Task: estimate the DFT-r2SCAN result for the (110) surface of SnHfO$_{4}$ (P2/c, monoclinic).
Answer: surface energy 1.49 J m⁻²

Task: estimate the r2SCAN+rVV10 result for the (116) surface of chalcopyrite MgGeAs$_{2}$.
Answer: surface energy 0.85 J m⁻²

Q: What does DFT-r2SCAN give for the (12-32) surface of GaFe$_{4}$Mn (P-3m1, trigonal)?
A: The surface energy is 2.23 J m⁻².

Task: estimate the r2SCAN+DMFT at 600 K with a fixed double counting, paramagnetic result for Al$_{4}$Ta$_{2}$C$_{5}$ (R-3m, rhombohedral).
Answer: paramagnetic DMFT band gap 0.0 eV, ratio of the DMFT effective mass to the band mass 1.03, DMFT-calculated electronic heat capacity coefficient per f.u. 3.7 mJ/(mol K²), largest DMFT instantaneous local moment m$_{inst}$ along the spin quantisation axis 1.60 μB and largest PM-state long-lived site magnetic moment along one axis calculated with DMFT 0.03 μB

Measurements on Al8Cr5 (R3m) find a density of 4.22 g/cm³ (γ, quenched from 1215 C, measured density).
Q: What does DFT-r2SCAN give for alpha-Al$_{8}$Cr$_{5}$?
A: The calculated density is 4.08 g/cm3, the energy above the convex hull of competing phases is 164 meV/atom, the energy of cohesion is 3.60 eV per atom and the DOS at E$_{F}$ is 0.28 per eV per atom.

Task: estimate the DFT-PBEsol result for Ti$_{2}$HfSb (P4$_{2}$/mmc, tetragonal).
Answer: net magnetization 0.00 Bohr magnetons per atom

Q: What does DFT-HSE06 give for AlGeTe (R-3m, rhombohedral)?
A: The computed band gap E$_{g}$ is 1.26 eV.

Task: estimate the DFT-r2SCAN result for SrMg$_{2}$P$_{2}$O$_{8}$ (P-3, trigonal).
Answer: shear modulus G 29 GPa and tensile modulus 78 GPa

Q: What does DD-RSH-CAM with spin-orbit coupling give for SbSiTe3 (R-3)?
A: The computed E$_{g}$^dir − E$_{g}$ (DD-RSH-CAM) is 0.00 eV.

Task: estimate the DFT-HSE06 result for Ca$_{3}$Li$_{4}$Si$_{2}$N$_{6}$ (C2/m, monoclinic).
Answer: computed E$_{g}$ (direct) 3.60 eV

Experiment gives MgC2 (P42/mnm) a formation enthalpy of 21 kcal/mol (298 K).
Task: estimate the the RPA on formation and cohesion (on r2SCAN's orbitals) result for MgC$_{2}$ (P4$_{2}$/mnm, tetragonal).
Answer: RPA cohesive energy 5.01 eV per atom and formation energy in the random phase approximation 0.18 eV per atom

As measured, NaSi2N3 (Cmc21) has a volume of 10.59 Å³/atom (293 K, diffraction).
Q: What does r2SCAN+rVV10 give for NaSi2N3 (Cmc21)?
A: The atomic volume is 10.5 Å³ per atom.

Task: estimate the DFT-r2SCAN result for BaHf(PO4)2 (P-3m1).
Answer: calculated density 4.66 g/cm3, energy above the convex hull of competing phases 8 meV/atom and energy of cohesion 6.25 eV per atom

Q: What does DFT-r2SCAN give for the (112) surface of Co$_{4}$Fe$_{3}$Ge (P4/mmm, tetragonal)?
A: The workfunction is 4.80 eV.

Task: estimate the DFT-HSE06 result for Al$_{4}$B$_{6}$O$_{15}$ (R3, rhombohedral).
Answer: computed band gap E$_{g}$ 7.76 eV

Task: estimate the DFT-r2SCAN result for Au2RhIn (P4/mmm).
Answer: calculated density 14.92 g/cm3, energy above the convex hull of competing phases 17 meV/atom, energy of cohesion 3.91 eV per atom and DOS at E$_{F}$ 0.23 per eV per atom